HSE06 run on Ti2Ni4CdGa (space group P4/mmm), Al substituting for Ga, 1 in 4 finished: DOS near E_F (about ±0.4 eV) = 0.558 states/eV per atom
PBEsol run on Ca2ZnN2 (space group I4/mmm) finished: calculated band gap = 0.66 eV [experiment: optical gap 1.6 eV (roughly, an indirect gap, at 300 K, by diffuse reflectance, on a polycrystal)]
r2SCAN+rVV10 run on K2CuVS4 (space group Fddd), (100) surface, 4.0 Å film finished: net magnetization = 0.25 μB per atom
optB88-vdW run on SrCa2Cu9 (space group C2/m), (100) surface, 12.6 Å film (remark: doubtful: the k-mesh, or the interpolation on it, may be too coarse) finished: DOS near E_F (about ±0.2 eV) = 0.382 states/eV per atom
HSE06 run on LaTaN2O (space group Fmm2), P(N) center (6-fold site), 1 out of 16 finished: calculated widest gap in the density of states around E_F = 1.669 eV, calculated E_LUMO − E_HOMO = 1.669 eV [experiment: undoped LaTaN2O (perovskite): optical gap 2.0 eV (powder, 298 K, diffuse reflectance onset)]
TPSSh run on MoCoGa (space group F-43m), W substituting for Mo, 1 in 8 finished: calculated widest gap in the density of states around E_F = 0.316 eV, calculated E_LUMO − E_HOMO = 0.316 eV
r2SCAN run on L12 MnPt3 (space group Pm-3m), Ni(Pt) center, 1 out of 24 (remark: doubtful: it includes the strain energy of another functional's geometry) finished: substitution energy = 0.30 eV
PBEsol run on TiRhPtZn(100) (space group I-4m2), 4.0 Å slab finished: work function = 4.77 eV
PBEsol run on Mg6ZnAl (space group P-6m2), neutral Al-on-Zn antisite, 48-atom cell, from the pure elements finished: E_form = 0.17 eV
r2SCAN+SOC run on Fr2Pd3Te4(110) (space group Fmmm), 8.9 Å slab (remark: doubtful: it includes the strain energy of another functional's geometry) finished: surface formation energy = 0.56 J/m2
rev-vdW-DF2 run on InGa5TeSeS4 (space group Cm) finished: formation enthalpy = -0.59 eV/atom
PBEsol run on CrMoCN (space group P3m1) finished: cell parameter a = 2.782 Å, c-axis lattice parameter = 5.399 Å, theoretical density = 7.983 g/cm3, mean NN distance = 2.066 Å, shortest interatomic contact = 2.030 Å